Simulation summary

tetragonal Ni₄InSn₆ (I4̄2m), (100) facet, film 10.1 angstroms in thickness | PBEsol | calculated band gap 0.00 eV
ErPd2Sn (Fm-3m), (110) surface, 7.1 Å film | PBEsol+DMFT (remark: 4f levels left out) | calculated band gap 0.00 eV; vs measured: bulk ErPd2Sn (Fm-3m): band gap = 0 eV (a metal, no gap)
tetragonal Mn₈Co (I4/mmm) | HSEsol (remark: not the ground state; doubtful) | calculated band gap 0.00 eV
trigonal NaRhS₂ (P3̄m1), (112̄0) facet, film 9.0 angstroms in thickness | r2SCAN | calculated band gap 0.43 eV
tetragonal KScTe₄ (P4/nbm) | MS2 (remark: doubtful: the gap is so narrow that the bands may be crossed or inverted) | calculated band gap 0.13 eV
Sc5SiSe4 (I4/m), (100) surface, 8.6 Å film | HSEsol | calculated band gap 0.00 eV
rhombohedral KO₃I (R3m) | r2SCAN | calculated band gap 2.87 eV; vs measured: KO3I (P1): optical gap = 4.02 eV (single crystal, 298 K, optical absorption edge)
tetragonal disilicon carbide (Si₂C) (I4₁/amd), (110) facet, film 6.9 angstroms in thickness | HSE03 | calculated band gap 0.00 eV